ordered GaP0.25As0.25Sb0.5 [I-4, tetragonal] by DFT (r2SCAN) → lowest Γ-point phonon frequency excluding acoustic modes (imaginary reported as negative) 71.66 cm⁻¹, κ_l,avg (300 K) 21.89 W/mK, phonon thermal conductivity κ_ph in the plane normal to c at 300 K 22.51 W/mK, lattice thermal conductivity in the c direction at 300 K 20.64 W/mK, average lattice thermal conductivity of the isotopically pure crystal at 300 K 22.46 W/mK
AlNbO4 [Pnc2] by DFT (PBEsol) → lowest Γ-point phonon frequency excluding acoustic modes (imaginary reported as negative) 144.1 cm⁻¹, mean high-frequency relative permittivity 5.118, κ_l,avg (300 K) 6.158 W/mK, average lattice thermal conductivity of the isotopically pure crystal at 300 K 6.160 W/mK, n_avg (long-wavelength limit, mean over directions) 2.262 [observed: AlNbO4 (C2/m): thermal conductivity 2 W/(m K) (polycrystal, 90.6% dense, 298 K, laser flash with DSC heat capacity)]
Ni2TaAl3 [Cmmm, orthorhombic], lattice parameters set to Ti2TaAl3 values by DFT (PBEsol) → lowest Γ-point phonon frequency excluding acoustic modes (imaginary reported as negative) 44.23 cm⁻¹
MoN [P63/mmc], +1% uniaxial strain along [0001], other dimensions held by MACE-MPA-0 (machine-learned potential) → lowest Γ-point phonon frequency excluding acoustic modes (imaginary reported as negative) 100.7 cm⁻¹